Simulation summary

- ZrGeSeTe$_{3}$ (space group Cmc2$_{1}$, No. 36), P substituting for Se (P$_\text{Se}$), substituted fraction x = 1/6: HSE06+D3(BJ) calculated width of the largest electronic gap close to E$_{F}$ 0.805 eV, calculated energy of the lowest unoccupied state relative to the highest occupied state 0.000 eV
- stannous telluride (space group Pnma, No. 62): r2SCAN+rVV10 V/N 32.4 Å³/atom; vs observed: SnTe (Fm-3m): volume 31.45 Å³/atom (diffraction)
- InCuY$_{4}$ (space group P2$_{1}$/m, No. 11), (0 1 0) facet, film thickness 13.9 Å: PET-OMat-S (machine-learned potential) surface energy σ 0.94 J m-2
- rhombohedral barium bismuth oxide, Mo substituting for Bi (Mo$_\text{Bi}$) (site 2 of 2), substituted fraction x = 1/6: DFT (LDA) calculated width of the largest electronic gap close to E$_{F}$ 0.406 eV, calculated energy of the lowest unoccupied state relative to the highest occupied state 0.000 eV
- ordered Zr$_{0.75}$Ti$_{0.25}$O$_{2}$ (space group Fmm2, No. 42): DFT-r2SCAN calculated width of the largest electronic gap close to E$_{F}$ 3.836 eV, calculated energy of the lowest unoccupied state relative to the highest occupied state 3.836 eV
- Pt$_{2}$Sn$_{3}$S$_{8}$Se$_{2}$ (space group P3m1, No. 156), Sb substituting for S (Sb$_\text{S}$) (site 5 of 8), substituted fraction x = 1/24: DFT-r2SCAN calculated energy of the lowest unoccupied state relative to the highest occupied state 0.000 eV
- CaHOF (space group Pmn2$_{1}$, No. 31): rVV10 calculated minimum direct energy gap 4.783 eV
- BeSiSb$_{2}$ (space group I$\bar{4}$2d, No. 122), Ga substituting for Si (Ga$_\text{Si}$), substituted fraction x = 1/8: DFT (LDA) calculated width of the largest electronic gap close to E$_{F}$ 0.322 eV, calculated energy of the lowest unoccupied state relative to the highest occupied state 0.000 eV
- GaIrSc (space group Pnma, No. 62), (1 0 0) facet, film thickness 9.5 Å: DFT-HSE06 work function φ 3.19 eV
- Zn$_{6}$Pt$_{3}$Ba$_{2}$ (space group P$\bar{6}$2m, No. 189): DFT-r2SCAN lattice parameter a 7.883 Å, unit-cell edge length c 4.284 Å, theoretical density 9.020 g/cc, mean nearest-neighbour (NN) spacing 2.710 Å, shortest interatomic contact 2.533 Å
- LiSrCuF6 (space group P312), neutral F vacancy, 27-atom cell, from the pure elements: DFT-r2SCAN ΔE$_{f}$ 2.37 eV
- GaAl3As3Sb (space group Pmm2), neutral F interstitial, 32-atom cell, from the pure elements: TM (remark: doubtful: it includes the strain energy of another functional's geometry) ΔE$_{f}$ -3.17 eV
- Pb5CdSe6 (space group C2/m), (010) surface, 19.1 Å film: BLYP valence band maximum below the vacuum level 4.33 eV
- YCo3Ga2 (space group P6/mmm): PBEsol+DMFT maximum PM-phase persistent d-shell moment 0.737 μB, maximum short-time (τ = 0) d-shell moment 1.570 μB
- tantalum diarsenide (space group I4/mmm, No. 139), (1 0 1) facet, film thickness 9.5 Å: DFT-PBEsol work function φ 4.77 eV
- zirconium(IV) selenide (space group P6$_{3}$mc, No. 186), Te substituting for Se (Te$_\text{Se}$) (site 2 of 2), substituted fraction x = 1/16: CAM-B3LYP calculated width of the largest electronic gap close to E$_{F}$ 3.436 eV, calculated energy of the lowest unoccupied state relative to the highest occupied state 3.436 eV; vs observed: undoped ZrSe2 (P-3m1): optical gap 1.2 eV (nominal composition, actually Se-deficient, optical measurements)
- Al$_{4}$GaB$_{3}$N$_{8}$ (space group Cm, No. 8), neutral vacant N site (Va$_\text{N}$) (site 5 of 8), 48 atoms per supercell, pure elements as reference: PET-OMat-S (machine-learned potential) ΔE$_{f}$ 3.99 eV
- YSbS$_{3}$ (space group P2$_{1}$/m, No. 11), (0 1 0) facet, film thickness 8.1 Å: DFT-r2SCAN valence band maximum below the vacuum level 5.69 eV
- Al$_{4}$P$_{2}$AsSb (space group P3m1, No. 156): MACE-MPA-0 (machine-learned potential) elastic constant C$_{44}$ 32.03 GPa, Poisson's ratio (Voigt–Reuss–Hill average) 0.308, Vickers hardness predicted by an empirical model 5.190 GPa, isotropic aggregate V$_{P}$ 6.168 km/s, polycrystalline transverse sound velocity 3.250 km/s, Debye temperature from elastic wave velocities 378.3 K
- Al$_{2}$GaN$_{2}$P (space group P1, No. 1), Ge substituting for Al (Ge$_\text{Al}$) (site 3 of 4), substituted fraction x = 1/8: DFT-r2SCAN energy of substitution 3.47 eV
- Ge$_{3}$Si$_{2}$C (space group I$\bar{4}$m2, No. 119), (1 0 0) facet, 7.4 Å slab, dangling bonds saturated with H: DFT-r2SCAN centre-to-centre vertical distance between the film's highest and lowest atoms other than hydrogen 5.716 Å, closest contact distance among atoms other than hydrogen 1.990 Å
- magnesium carbonate (space group P321, No. 150), neutral vacant O site (Va$_\text{O}$) (site 2 of 2), 45 atoms per supercell, pure elements as reference: DFT-r2SCAN ΔE$_{f}$ 5.15 eV
- Ag$_{3}$PdSr$_{2}$Sb$_{4}$ (space group P$\bar{4}$m2, No. 115): N12 (remark: doubtful: it includes the strain energy of another functional's geometry) formation energy per atom -0.43 eV atom⁻¹
- V$_{5}$Ti (space group C2/m, No. 12), (1 1 0) facet, film thickness 10.9 Å: DFT-r2SCAN work function φ 3.86 eV